[PBEsol] SbO2 (space group Pna21): computed band gap = 2.00 eV [lab value: band gap 3.26 eV (powder, UV-vis absorption at room temperature)]
[GFN1-xTB (tight binding)] Ga3BP4 (space group R3m, #160): bulk modulus K = 83 GPa
[SevenNet-l3i5 (machine-learned potential)] TiIr2NiSi4 (space group Pm) (remark: doubtful: it relaxed to a cell whose proportions differ from the given one's by over 8%): formation energy per atom = -0.51 eV/atom
[MACE-MPA-0 (machine-learned potential)] MgGa3 (space group Pm-3m): longitudinal acoustic velocity (polycrystalline average) = 3.427 km/s, shear sound speed (polycrystalline) = 1.440 km/s, elastic Debye temperature θ_D = 182.6 K
[r2SCAN] ZnSnN2 (space group P-6m2, #187): density of electronic states g(E) within roughly 0.2 eV on either side of the Fermi level = 0.238 states/eV per atom
[r2SCAN] rock-salt AgCl (space group Fm-3m), +2.4% biaxial strain in the (111) plane: electron effective mass = 0.29 m_e [lab value: unstrained AgCl (Fm-3m): electron mass 0.431 m_e (polaron mass, low temperature, cyclotron resonance)]
[MACE-MPA-0 (machine-learned potential)] Pb2SnTiO6 (space group Pmm2, #25): formation energy per atom = -2.00 eV/atom
[PBE+D4] Ga4Al3PAs6 (space group R3m, #160), pressurized to 6 GPa: volume per atom = 21.0 Å^3/atom
[PBEsol] PdPt2NiSi4 (space group Pm): density of electronic states g(E) within roughly 0.2 eV on either side of the Fermi level = 0.281 states/eV per atom
[PBE] Hf3Se5Te, sheet, +2.4% biaxial strain in its plane: ionisation energy = 5.30 eV
[GLLB-SC] Cs2PtC2 (space group P-3m1), -2.25% biaxial strain in the (10-10) plane, other dimensions held: electron effective mass = 0.34 m_e
[PBEsol] GaBN2 (space group P3m1): shear sound speed (polycrystalline) = 5.114 km/s, elastic Debye temperature θ_D = 827.9 K
[MS2] MgCdGa2Al2O8 (space group Imm2, #44), uniaxial ε_[100] = +2%, ε_⊥ = 0: electron effective mass = 0.28 m_e
[SevenNet-l3i5 (machine-learned potential)] HfTi2N3 (space group P21/m, #11): shear sound speed (polycrystalline) = 3.935 km/s, elastic Debye temperature θ_D = 599.6 K
[PET-OMat-S (machine-learned potential)] HInO2 (space group Pmn21, #31), (001) biaxial strain, ε = -2.4%: strain energy per atom = 8.405 meV/atom, average in-plane normal stress (+ tensile, − compressive) = -5.592 GPa
[PBE] cubic SrF2 (space group Fm-3m): total (electronic + ionic) dielectric constant = 7.8 [lab value: static permittivity 6.5 (fluorite, 298 K)]